Simulation summary

Task: estimate the r2SCAN+D3(BJ) result for titanium orthosilicate (P2).
Answer: V/N 14.8 A^3/atom

In experiments on unstrained SiO2 (P42/mnm), the highest zone-centre phonon is 966.2 cm⁻¹ (Raman).
Q: What does PET-OMat-S (machine-learned potential) give for β-quartz silicon dioxide ((0001) plane strained biaxially by +1.5%, remaining dimensions unchanged) (remark: without LO-TO splitting)?
A: The highest Γ-point phonon frequency is 1131 cm^-1.

Task: estimate the DFT (PBEsol) result for ZrTaSiGe (Pmm2).
Answer: calculated density 9.062 g/cm3, mean nearest-neighbor separation 2.649 Å, a 3.760 Å, unit-cell edge length b 7.493 Å, lattice constant c 4.850 Å and average nearest-neighbor distance at the 10-coordinate Ta site 2.844 Å

Q: What does PET-OMat-S (machine-learned potential) give for MgIn₂H₈ (P-3m1) (remark: doubtful: it includes the strain energy of another functional's geometry)?
A: The ΔH_f is 0.12 eV atom⁻¹.

Q: What does DFT (PBE) give for Pb₂TlNbO₆ (Amm2)?
A: The calculated E_g is 1.32 eV.

Q: What does RPBE give for K2TaCl6 (Fm-3m) (at 0.5 GPa)?
A: The density of states within about 0.2 eV of the Fermi energy is 0.786 states/eV per atom.

In the lab, BaTiO3 (P4mm) shows a density of 6.02 g/cm³ (perovskite) and a = 3.994, c = 4.038 Å (tetragonal perovskite, 298 K).
Task: estimate the DFT (r2SCAN) result for tetragonal barium titanium oxide.
Answer: calculated density 5.967 g/cm3, mean nearest-neighbor separation 2.085 Å, a 3.972 Å, lattice constant c 4.113 Å and shortest Ti nearest-neighbor distance 1.821 Å

Q: What does PET-OMat-S+D3(BJ) (machine-learned potential) give for AlScCl₆ (R3)?
A: The compression modulus is 19 GPa.

Q: What does MACE-MPA-0 (machine-learned potential) give for Mn₃SeTe₂ (P-3m1)?
A: The V/N is 22.7 A^3/atom.

Q: What does DFT (LDA) give for Ta4NBr (P4mm) (remark: doubtful: the k-mesh, or the interpolation on it, may be too coarse)?
A: The density of states within about 0.2 eV of the Fermi energy is 0.613 states/eV per atom.

Experimentally, SrTiO3 (perovskite, Pm-3m) at ambient pressure has a band gap of 3.25 eV (indirect).
Q: What does PBEsol0 give for cubic strontium titanium oxide (at a pressure of 1.5 GPa)?
A: The calculated E_g is 3.98 eV.

When LiF (Fm-3m) is measured, the static permittivity is 9 (cubic).
Q: What does PBE+D3 give for B1 lithium fluoride?
A: The ε_s is 9.1.

Q: What does AM05 give for VW₃ (Cmmm)?
A: The ΔH_f is -0.06 eV atom⁻¹.

Q: What does DFT (PBEsol) give for Hf2ZrSiO8 (I-4m2)?
A: The hole conductivity effective mass (directional harmonic mean) is 2.671 m_e.

Task: estimate the GW (G0W0@PBE) result for HfTi3O8 (C2/m) (+3.6% shear strain between [001] and [010]).
Answer: calculated lowest direct bandgap 3.326 eV

Experimentally, unstrained Si3N4 (cubic spinel, Fd-3m) has a band gap of 4.8 eV (powder, soft X-ray absorption and emission spectroscopy).
Task: estimate the HSE06@PBE result for β-trisilicon tetranitride (P6₃/m) (under uniaxial strain of +2.4% in the [0001] direction).
Answer: calculated lowest direct bandgap 5.567 eV